Ag₃Al in R-3m, rhombohedral / HSE12s / atomic volume 17.3 Å³/atom
CsRb3Fe2O4 in Amm2 / DFT (r2SCAN) / atomic volume 23.7 Å³/atom
Ag₂HgSnS₂Te₂ in Fmm2, orthorhombic / DFT (LDA) / atomic volume 27.5 Å³/atom
Sc₂RuPd in P4/mmm, tetragonal / rMS-RPBEl / atomic volume 17.3 Å³/atom
beta-SrCN2 in R-3m / DFT-PBEsol / atomic volume 16.9 Å³/atom; vs measured: volume = 17.12 Å³/atom (293 K, diffraction)
NbNi5 in F-43m, at 4 GPa / DFT (r2SCAN) / atomic volume 11.4 Å³/atom
Ti₂ZrAl₆ in P6/mmm, hexagonal / MS0 / atomic volume 16.8 Å³/atom
TlAl₃P₄ in P3m1, trigonal / WC / atomic volume 21.9 Å³/atom
Ca₂RuH₆ in Fm-3m, cubic / DFT-PBEsol / atomic volume 10.0 Å³/atom
In₂GaAsP₂ in I-4m2, tetragonal / r²SCAN+SOC / atomic volume 24.6 Å³/atom
In3Ga2P4As in Imm2 / DFT (r2SCAN) / atomic volume 24.0 Å³/atom
Cu₂SiS₃ in Imm2, orthorhombic, biaxial ε∥ = -2.25%, (010) plane / hybrid DFT (HSE06) / atomic volume 17.3 Å³/atom
Zr4AsN2S in P-6m2 / DFT-PBEsol / atomic volume 15.0 Å³/atom
ordered AlAs₀.₈Sb₀.₂ in I-4m2, tetragonal / hybrid DFT (HSE06) / atomic volume 24.1 Å³/atom
MgZrCu₄ in F-43m, cubic / r²SCAN+rVV10 / atomic volume 14.2 Å³/atom
In3BN2P2 in P-4m2, -0.75% biaxial strain in the (001) plane / TM / atomic volume 16.5 Å³/atom
CsNaMg2P2 in P4mm / LDA+SOC / atomic volume 25.4 Å³/atom
RaSrMgMoO₆ in F-43m, cubic / r²SCAN+D3(BJ) / atomic volume 13.0 Å³/atom
ZrNi5As in P4/mmm / PET-OMat-S (machine-learned potential) / atomic volume 13.3 Å³/atom
CdIn₂SiO₆ in R3, rhombohedral / DFT (r2SCAN) / atomic volume 11.4 Å³/atom
wurtzite GaP / PET-OMat-S (machine-learned potential) / atomic volume 20.9 Å³/atom; vs measured: GaP (F-43m): volume = 20.24 Å³/atom (diffraction)
Y₂NO in R-3m, rhombohedral / DFT-PBEsol / atomic volume 13.9 Å³/atom
Ni₆Zn₂N in Fm-3m, cubic / r²SCAN-L / atomic volume 10.7 Å³/atom
Na₂CsNbO₄ in I-42m, tetragonal / hybrid DFT (HSE06) / atomic volume 18.2 Å³/atom
Sc₄Zr₂Pd₅Pt in C2/m, monoclinic / DFT (r2SCAN) / atomic volume 18.8 Å³/atom
Au₂ZnSiO₄ in I-4, tetragonal / SevenNet-l3i5 (machine-learned potential) / atomic volume 13.9 Å³/atom
MgTiZn₆ in P4/mmm, tetragonal / PET-OMat-S (machine-learned potential) / atomic volume 15.7 Å³/atom
ordered Ba₀.₈Ca₀.₂Te in R-3m, rhombohedral / DFT (LDA) / atomic volume 38.3 Å³/atom
Ag₂As in P4/nmm, tetragonal / r²SCAN+rVV10 / atomic volume 18.4 Å³/atom
Ta₃ZrN₄ in P-6m2, hexagonal / DFT (r2SCAN) / atomic volume 11.1 Å³/atom
Li3CoO4 in Cmmm / SevenNet-l3i5 (machine-learned potential) (remark: not the ground state) / atomic volume 8.3 Å³/atom
Y₂HfO₃ in I4/mmm, tetragonal / MACE-MPA-0 (machine-learned potential) / atomic volume 13.6 Å³/atom